DFT results

orthorhombic lead(II,IV) oxide in No. 55 | optB88-vdW | theoretical largest E_g near the Fermi energy: 1.074 eV | theoretical energy gap between occupied and unoccupied states: 1.074 eV; vs lab value: Pb3O4 (P42/mbc): band gap 2.1 eV (diffuse reflectance spectroscopy)
monoclinic antimony sulfoiodide in No. 12, neutral He interstitial, 36 atoms/cell | HSE06+D3(BJ) | theoretical largest E_g near the Fermi energy: 1.956 eV | theoretical energy gap between occupied and unoccupied states: 1.956 eV; vs lab value: undoped SbSI (phase not stated): band gap 1.84 eV (indirect, microrods)
CrPSe4 in P-1, neutral Se vacancy (site 2 of 4), 36-atom cell | HSE06+SOC | theoretical largest E_g near the Fermi energy: 1.343 eV | theoretical energy gap between occupied and unoccupied states: 1.343 eV | net μ_spin per cell: 18.01 Bohr magnetons | largest single-site spin moment (m_max): 3.260 Bohr magnetons | magnitude of the largest atomic orbital magnetic moment: 0.020 Bohr magnetons
stannite-type Cu2HgSiTe4 | hybrid DFT (HSE06) | theoretical largest E_g near the Fermi energy: 0.822 eV | theoretical energy gap between occupied and unoccupied states: 0.822 eV
hexagonal barium palladium telluride (BaPdTe) in No. 194, neutral vacancy on the Te sublattice, 24 atoms/cell | hybrid DFT (HSE06) | theoretical largest E_g near the Fermi energy: 0.272 eV | theoretical energy gap between occupied and unoccupied states: 0.272 eV
orthorhombic zinc silicon nitride in No. 33, Mn at the Si position, site fraction 1/8 | DFT (PBEsol) (remark: doubtful) | theoretical largest E_g near the Fermi energy: 0.957 eV
tetragonal ordered YSc0.5Al0.5N2 in No. 82, Pb at the Al position, site fraction 1/4 | hybrid DFT (HSE06) | theoretical largest E_g near the Fermi energy: 1.387 eV | theoretical energy gap between occupied and unoccupied states: 0.000 eV
hexagonal ordered ZrBr1.5Cl1.5 in No. 189, neutral Zr on the Br site, 24 atoms/cell | HSE06+D3(BJ) | theoretical largest E_g near the Fermi energy: 0.371 eV | theoretical energy gap between occupied and unoccupied states: 0.000 eV
wurtz-stannite CdCu2S4Si | HSE12s | theoretical largest E_g near the Fermi energy: 2.576 eV | theoretical energy gap between occupied and unoccupied states: 2.576 eV; vs lab value: band gap 2.45 eV (orthorhombic)
Sn3GeO8 in Cm, neutral O vacancy (site 5 of 8), 36-atom cell | DFT (LDA) | theoretical largest E_g near the Fermi energy: 1.527 eV | theoretical energy gap between occupied and unoccupied states: 1.527 eV
monoclinic calcium mercury bromide (Ca2HgBr6) in No. 12 | RS-DDH | theoretical largest E_g near the Fermi energy: 4.021 eV | theoretical energy gap between occupied and unoccupied states: 4.021 eV
trigonal barium manganese tungsten oxide (BaMnWO6) in No. 149 | DD-RSH-CAM | theoretical largest E_g near the Fermi energy: 4.339 eV | theoretical energy gap between occupied and unoccupied states: 4.339 eV | largest single-site spin moment (m_max): 3.288 Bohr magnetons
orthorhombic barium tin oxide (BaSn2O3) in No. 29, P at the O position (site 2 of 3), site fraction 1/12 | DFT (r2SCAN) (remark: doubtful: a missing or small moment may come from starting with too little spin, or none) | theoretical largest E_g near the Fermi energy: 1.069 eV | theoretical energy gap between occupied and unoccupied states: 0.000 eV
orthorhombic hafnia in No. 29, Sn at the Hf position, site fraction 1/8 | HISS | theoretical largest E_g near the Fermi energy: 6.684 eV | theoretical energy gap between occupied and unoccupied states: 6.684 eV; vs lab value: undoped HfO2 (phase not stated): band gap 5.8 eV (approximate value)
monoclinic BK2LiO3 in No. 5, Zn at the B position, site fraction 1/4 | DD-r²SCANH (remark: doubtful) | theoretical largest E_g near the Fermi energy: 3.563 eV
rhombohedral As2CaGa2O7 in No. 155 | DD-r²SCANH | theoretical largest E_g near the Fermi energy: 6.798 eV | theoretical energy gap between occupied and unoccupied states: 6.798 eV
triclinic La5NO2S4 in No. 2 | hybrid DFT (HSE06) | theoretical largest E_g near the Fermi energy: 2.298 eV | theoretical energy gap between occupied and unoccupied states: 2.298 eV
tetragonal GeO5Sr3 in No. 140, B at the Ge position, site fraction 1/4 | DFT (PBEsol) | theoretical largest E_g near the Fermi energy: 3.247 eV | theoretical energy gap between occupied and unoccupied states: 0.000 eV
monoclinic barium bismuth niobium oxide (Ba2BiNbO6) in No. 15, Zr at the Bi position, site fraction 1/4 | AM05 (remark: doubtful: the moment doesn't fit the electron count, so bands are partly filled on this k-mesh) | theoretical largest E_g near the Fermi energy: 1.994 eV | theoretical energy gap between occupied and unoccupied states: 0.000 eV; vs lab value: Ba2BiNbO6 (double perovskite, R-3): band gap 2.8 eV (film, 300 K, UV-vis-NIR absorption)
tetragonal ordered Cd0.8Zn0.2Te in No. 119, neutral vacancy on the Cd sublattice (site 2 of 2), 30 atoms/cell | hybrid DFT (HSE06) (remark: doubtful: the moment doesn't fit the electron count, so bands are partly filled on this k-mesh) | theoretical largest E_g near the Fermi energy: 1.335 eV | theoretical energy gap between occupied and unoccupied states: 0.000 eV | net μ_spin per cell: 1.251 Bohr magnetons | largest single-site spin moment (m_max): 0.209 Bohr magnetons; vs lab value: undoped Cd0.8Zn0.2Te (alloy, F-43m): band gap 1.57 eV (300 K, optical transmission cut-on)
triclinic H8CdC4N6S4 in No. 2, neutral vacancy on the C sublattice (2-fold site), 46 atoms/cell | B1WC | theoretical largest E_g near the Fermi energy: 2.396 eV | theoretical energy gap between occupied and unoccupied states: 2.396 eV | net μ_spin per cell: 2 Bohr magnetons | largest single-site spin moment (m_max): 0.680 Bohr magnetons
cubic scandium nickel oxide (Sc2Ni2O7) in No. 227 | DD-r²SCANH | theoretical largest E_g near the Fermi energy: 1.716 eV | theoretical energy gap between occupied and unoccupied states: 1.716 eV
3R-gallium selenide, In at the Se position (site 2 of 2), site fraction 1/14 | DD-RSH-CAM (remark: doubtful: the run may have ended in a false, metastable or unconverged electronic or spin state) | theoretical largest E_g near the Fermi energy: 0.532 eV | theoretical energy gap between occupied and unoccupied states: 0.000 eV | net μ_spin per cell: 0.250 Bohr magnetons | largest single-site spin moment (m_max): 0.029 Bohr magnetons; vs lab value: undoped GaSe (R3m): band gap 2.0 eV
thortveitite-type yttrium pyrosilicate, Ru at the Si position, site fraction 1/6 | DFT (PBEsol) (remark: doubtful) | theoretical largest E_g near the Fermi energy: 2.122 eV